- BaCaCu2P2 (P-3m1): r2SCAN+SOC volume 21 Å³ per atom
- Mg3Hf2ZrIr3In3 (Imm2): DFT-HSE06 volume 18 Å³ per atom
- Mg$_3$Pd$_3$Zn$_2$ (Immm, orthorhombic): DFT-HSE06 (remark: doubtful: it relaxed to a cell whose proportions differ from the given one's by over 8%) volume 16 Å³ per atom
- TiIrGe (P63/mmc): r2SCAN+D3(BJ)+SOC volume 15 Å³ per atom
- TiNiSi$_4$ (R-3m, rhombohedral), ε_[11-20] = +1.5%, uniaxial: DFT-PBEsol volume 15 Å³ per atom
- Cs$_2$CdSnI$_6$ (Fm-3m, cubic): BEEF-vdW volume 48 Å³ per atom
- Rb$_2$LiYF$_6$ (Fm-3m, cubic): PET-OMat-S (machine-learned potential) volume 16 Å³ per atom
- δ′-NbN (P6$_3$/mmc, hexagonal): AM05 volume 10 Å³ per atom; vs observed: volume 10.55 Å³/atom (diffraction)
- AuAg4Sn (Pm): optB88-vdW volume 19 Å³ per atom
- CaYRh4 (F-43m): DFT-HSE06 volume 17 Å³ per atom
- Al$_2$BPAs$_2$ (P3m1, trigonal): PET-MAD-S 1.6 (machine-learned potential) volume 19 Å³ per atom
- L12 Pt$_3$Cd: MACE-MPA-0 (machine-learned potential) volume 16 Å³ per atom
- H$_6$O$_2$ICl (R3m, rhombohedral), (0001)-plane biaxial strain: -1%: r2SCAN+D3(BJ) volume 14 Å³ per atom
- In4PAs3 (P-4m2): DFT-PBEsol volume 28 Å³ per atom
- AgZnPO$_4$ (I-4, tetragonal), (001)-plane biaxial strain: -0.8%: MS0 volume 14 Å³ per atom; vs observed: unstrained AgZnPO4 (P21/c): volume 14.08 Å³/atom (296 K, diffraction)
- ZrNiSi$_2$ (P4/nmm, tetragonal): DFT-PBEsol volume 15 Å³ per atom